First-principles data

Ge2InMg3Pd2Ru (space group Amm2, #38)
functional: PET-OMat-S (machine-learned potential)
volume: 17.3 Å³ per atom

Cu3ScY2 (space group P4/mmm, #123)
functional: SevenNet-l3i5 (machine-learned potential)
volume: 19.7 Å³ per atom

Y2HfAs3 (space group C2/m)
functional: BEEF-vdW
volume: 22.9 Å³ per atom

As2La3S (space group P-3m1, #164)
functional: PBEsol
volume: 27.2 Å³ per atom

AlAs3In4N2 (space group R3m, #160)
functional: PET-OMat-S (machine-learned potential)
volume: 22.5 Å³ per atom

SnAt2 (space group P63mc)
functional: rVV10
volume: 43.8 Å³ per atom

Ge2Hf2NbTa (space group Immm, #71)
functional: PBEsol
volume: 17.9 Å³ per atom

AgCa5 (space group P4/mmm, #123)
functional: PBEsol
volume: 34.7 Å³ per atom

Ge3Pt12Si (space group P-42m, #111)
functional: r2SCAN
volume: 15.1 Å³ per atom

Hf2OsTi (space group P4/mmm, #123)
functional: r2SCAN
volume: 18.4 Å³ per atom

ZrVCuAgGa4 (space group Pmm2)
functional: r2SCAN
remark: doubtful: the cells may be in different spin or electronic states, so their differences needn't come from the stated change
volume: 15.9 Å³ per atom

AuNa2Rb3Sb2 (space group R-3m, #166)
functional: PBEsol
volume: 33.5 Å³ per atom

CrV11 (space group Cmmm, #65)
functional: SevenNet-l3i5 (machine-learned potential)
volume: 13.2 Å³ per atom

AsIn4Sb3 (space group C2/m, #12)
functional: PBEsol
volume: 26.2 Å³ per atom

NaLiZnSe2 (space group C2/m)
functional: r2SCAN
volume: 22.2 Å³ per atom

CaBe2Ge2-type Ir2Si2Tb
functional: PBEsol
volume: 16.3 Å³ per atom
lab value: Ir2Si2Tb (I4/mmm): volume 16.22 Å³/atom (diffraction)

Mn8Co (space group I4/mmm)
functional: PBEsol
remark: not the ground state; doubtful
volume: 10.3 Å³ per atom

BTi2 (space group C2/m, #12)
functional: SevenNet-l3i5 (machine-learned potential)
volume: 13.0 Å³ per atom

GeH3K (space group P21/m, #11)
functional: LDA
volume: 14.4 Å³ per atom

MgLaPt4Al2 (space group R-3m)
functional: PBEsol
volume: 17.5 Å³ per atom

AgAu9Cu2 (space group Cmmm, #65)
functional: r2SCAN
volume: 16.6 Å³ per atom

TaW2 (space group C2/m, #12)
functional: r2SCAN
volume: 16.5 Å³ per atom

CaTiF6 (space group Fm-3m)
functional: PBEsol
volume: 17.4 Å³ per atom
lab value: CaTiF6 (R-3m): volume 16.99 Å³/atom (diffraction)

MnPtS4 (space group P2/m, #10)
functional: r2SCAN+rVV10
volume: 18.8 Å³ per atom